First-principles data

Crystal, Symmetry, System, observed, Theory, Remark, Result
AlB4N5, I-4m2, at 10 GPa, -, r2SCAN+D3(BJ)-ATM, -, calculated smallest direct gap 4.309 eV
SrNbNO₂, No. 99, -, "SrNbNO2 (alloy, I4/mcm): band gap = 1.9 eV (optical absorption edge)", HSE06 hybrid DFT, -, calculated smallest direct gap 3.535 eV
HfSnO₄, No. 15, -, -, HSE06 hybrid DFT, -, calculated smallest direct gap 5.050 eV
In3GaP3As, Cm, -2.4% biaxial strain in the (001) plane, -, DSH, -, calculated smallest direct gap 1.225 eV
GaAlAsSb, No. 25, -, -, M06-SX, -, calculated smallest direct gap 1.039 eV
Sr₃PbS₄, No. 123, -, -, HSE06 hybrid DFT, -, calculated smallest direct gap 1.969 eV; mh* (harmonic average over directions) 0.244 m₀
PtS₂, No. 186, -, -, HSE06+D3(BJ), -, calculated smallest direct gap 1.903 eV
CsRbTe, No. 131, -, -, RS-DDH, -, calculated smallest direct gap 3.510 eV
Mg2Cd2HgSeTe4, Cm, "-3% biaxial strain in the (010) plane, other dimensions held", -, DSH, -, calculated smallest direct gap 2.097 eV
Hf₃Ge₃N₈, No. 166, +1.5% biaxial strain in the (11-20) plane, -, HSE06 hybrid DFT, -, calculated smallest direct gap 2.608 eV
BaSr₂S₃, No. 71, -, -, HSEsol, -, calculated smallest direct gap 2.658 eV
Ga₃AlP₃Sb, No. 160, on the lattice of Ga3AlP3As, -, vdW-DF-cx, doubtful: the gap is so narrow that the bands may be crossed or inverted, calculated smallest direct gap 0.075 eV
NaIn₃P₂S₂, No. 115, -, -, DD-r2SCANH, -, calculated smallest direct gap 2.180 eV
Y6MoO12, R-3, "+3% uniaxial strain along [11-20], other dimensions held", -, HSEsol, -, calculated smallest direct gap 3.708 eV
BiVO₄, No. 12, -, -, r2SCAN meta-GGA, -, calculated smallest direct gap 2.957 eV
Li2Tl2STe3, C2, -, -, rev-vdW-DF2, -, calculated smallest direct gap 0.488 eV
PbTiF6, Fm-3m, -3% uniaxial strain along [001], -, HSE06 hybrid DFT, -, calculated smallest direct gap 5.230 eV
Si₃Ge₂Sn, No. 119, -, -, HSE06 hybrid DFT, -, calculated smallest direct gap 0.799 eV
rock-salt MgSe, Fm-3m, +3.6% uniaxial strain along [001], "unstrained MgSe (zinc blende, F-43m): band gap = 4.05 eV (300 K)", HSE06 hybrid DFT, -, calculated smallest direct gap 3.245 eV
GaBP₂, No. 115, -1.2% biaxial strain in the (110) plane, -, PBE0, -, calculated smallest direct gap 1.978 eV
ordered Mg₀.₂₅Zn₀.₇₅O, No. 166, at 2 GPa, "Mg0.25Zn0.75O (alloy, P63mc): band gap = 3.83 eV (film, optical absorption)", N12-SX, -, calculated smallest direct gap 3.495 eV
Mg₄S₂SeTe, No. 99, -, -, HSE06 hybrid DFT, -, calculated smallest direct gap 2.569 eV; mh* (harmonic average over directions) 0.427 m₀
KLaHf₂O₆, No. 12, -, -, DD-r2SCANH+SOC, -, calculated smallest direct gap 6.681 eV
Ga3Al3P4As2, Pmm2, -, -, HSE06 hybrid DFT, -, calculated smallest direct gap 2.081 eV